Crystal, Space group, System, Theory, Calculated energy gap [eV], experiment
In₃Al₂N₂P₃, "R3m, no. 160", "-3% (0001) biaxial strain, out-of-plane dimension fixed", r2SCAN, 0.00, -
Sc₂BiSe, "R3m, no. 160", -, HSE06, 0.00, -
PbSn4HgSe6, P2/m, -, HSE06, 0.00, -
LiSe, Cmce, -, QSGW, 3.12, -
Cu₃VSSe₃, "R3m, no. 160", -, HSE12s, 1.89, -
WInO₄, "P-3m1, no. 164", -3% (10-10) biaxial strain, HSE06, 4.65, -
HfVSn₂S₈, "P3m1, no. 156", "+1% (0001) biaxial strain, out-of-plane dimension fixed", PBEsol+DMFT, 0.00, -
Y₆NiGe₂, "P-62m, no. 189", -, HISS, 0.00, -
CsRbZn₂Bi₂, "P4mm, no. 99", -, HSE06, 0.00, -
Cd₃HgSe₂Te₂, "Amm2, no. 38", -, r2SCAN, 0.41, -
ZnGaAlSe₄, "I-4, no. 82", in the ZnGaAlS₄ lattice, HSE06@PBE, 3.07, -
CuNbO₃, "C2/m, no. 12", +4.5% uniaxial strain parallel to [100], DD-r2SCANH, 2.52, unstrained CuNbO3 (C2/m): optical gap = 2.0 eV (at an unstated temperature)
Hf₂TiSe₃Te₃, "P3m1, no. 156", -, HSE06, 0.00, -
β-MoB, -, +1.6% uniaxial strain parallel to [010], AM05, 0.00, "unstrained MoB (β, Cmcm): band gap = 0 eV (metallic, no gap)"
C₂H₄P₄, "Cc, no. 9", -, DD-r2SCANH, 4.12, -
HfZr₃Sb₂P₂, "P3m1, no. 156", -, LDA, 0.00, -
Ti₃CoS₆, "R3, no. 146", "R3 configuration, 50% heteroatomic pairs", PBEsol, 0.00, "Co0.3333TiS2 (alloy): band gap = 0 eV (a metal, no gap)"
zircon LuVO₄, -, -, PBEsol, 2.88, band gap = 3.79 eV (normal-incidence reflectance maximum)
Sb₂Te₃, "R-3c, no. 167", -2% uniaxial strain parallel to [1-100], r2SCANh, 1.04, unstrained Sb2Te3 (R-3m): band gap = 0.3 eV (300 K)
CoAsO4, C2/m, -, LDA (VWN), 0.97, -
NbPt, "R-3m, no. 166", -, r2SCAN-L, 0.00, "NbPt (phase not stated): band gap = 0 eV (a metal, no gap)"
Pd₆AuCu, "P4/mmm, no. 123", -, MN12-L, 0.00, -
PbSnZnTe3, I4mm, -, MS-PBEl, 0.00, -
Ge₆S₃Se₂Te, "Cm, no. 8", +1.2% (001) biaxial strain, HSE06, 0.42, -